Heusler Co2MnGa (Fm-3m), Pt(Co), 1 in 16 by GGA-PBEsol => ΔE_sub -0.34 eV
VNi5 (C2/m), (110) surface, 9.4 Å film by r2SCAN meta-GGA => surface energy γ 2.84 J m⁻²
CuGa2AsSe2 (I-4m2), Cl(Se), 1 in 10 by vdW-DF2 (remark: doubtful: it includes the strain energy of another functional's geometry) => ΔE_sub -0.18 eV
TiS3 (P21/m), Ge substituting for S (site 2 of 3), 1 in 24 by rVV10 => computed largest energy gap near the Fermi level 0.476 eV [experimental value: TiS3 (P21/m): optical gap = 1.07 eV (at an unstated temperature, from the photocurrent's spectrum, on interconnected ribbons)]
Ca2Pt4GaSi3 (C222), Al(Si) (5-fold site), 1 in 9 by r2SCAN meta-GGA => density of states within about 0.4 eV of the Fermi energy 0.466 states/eV per atom
FeRhCoGa (F-43m), Zn substituting for Ga, 1 in 8 by SevenNet-l3i5 (machine-learned potential) => ΔE_sub 0.57 eV
Mg5ZnIn2 (C2/m), Cd substituting for In, 1 in 8 by HSE06 hybrid DFT => density of states within about 0.4 eV of the Fermi energy 0.334 states/eV per atom
corundum-type titanium sesquioxide (R-3c), Fe(Ti), 1 in 16 by r2SCAN meta-GGA => density of states within about 0.4 eV of the Fermi energy 0.491 states/eV per atom, DOS spin polarization near EF -12.87 %, net spin magnetic moment per cell 3.784 Bohr magnetons, largest local magnetic moment (spin contribution) 3.479 Bohr magnetons
vanadium digermanide (I4/mmm), Va(V)^{0}, 27-atom cell by GGA-PBEsol => density of states within about 0.4 eV of the Fermi energy 0.619 states/eV per atom
Janus SnSSe (P3m1) by HSE06+D3(BJ) => computed largest energy gap near the Fermi level 1.674 eV, computed E_LUMO − E_HOMO 1.674 eV [experimental value: SnSSe (alloy, P-3m1): band gap = 1.59 eV (nanostructure, diffuse reflectance)]
ScCo4Al (F-43m) by HSE06 hybrid DFT => net spin magnetic moment per cell 26.79 Bohr magnetons, largest local magnetic moment (spin contribution) 1.940 Bohr magnetons
cadmium carbodiimide (R-3m), (10-10) surface, 5.1 Å film by r2SCAN+D3(BJ) => work function Φ 4.80 eV